HgMnSTe (P4/mmm), pressure: 1.5 GPa; PBE; net magnetization: 1.20 μB/atom
GaCoO3 (Pm-3m); r2SCAN; net magnetization: 0.34 μB/atom
CrTiN2 (P4/mmm); r2SCAN; net magnetization: 0.64 μB/atom
Fe7Zn5C3 (Pmma); PBE; net magnetization: 0.52 μB/atom
cubic perovskite SrCoO3 (Pm-3m), -2.4% biaxial strain in the (001) plane, other dimensions held; optB88-vdW; net magnetization: 0.50 μB/atom; vs lab value: unstrained SrCoO3 (cubic perovskite, Pm-3m): saturation moment per atom 0.5 μB
FeCoB2 (Pmn2_1); LDA; net magnetization: 0.27 μB/atom
Fe2Ni (P-3m1), +2% (0001) biaxial strain; PBE; net magnetization: 1.97 μB/atom
K2MnVF8 (P2/c); r2SCAN; net magnetization: 0.50 μB/atom
KTiPI (R3m); r2SCAN; net magnetization: 0.25 μB/atom
cobalt (Fm-3m); r2SCAN; net magnetization: 1.86 μB/atom; vs lab value: saturation moment per atom 1.7 μB (fcc, approximate value)
NaV3Fe2O8 (R3m); r2SCAN; net magnetization: 0.42 μB/atom
HfTi2VO8 (P2); r2SCAN; net magnetization: 0.08 μB/atom
MnCoGeO4 (C2/m); PBE+U; net magnetization: 0.00 μB/atom
MgCuO2 (Cm); PBE; net magnetization: 0.22 μB/atom
Ti6CoCu (P-6m2); PBE; net magnetization: 0.03 μB/atom
Re2SSe3 (P-6m2), fixed W2SSe3 cell; PBE+D3(BJ); net magnetization: 0.00 μB/atom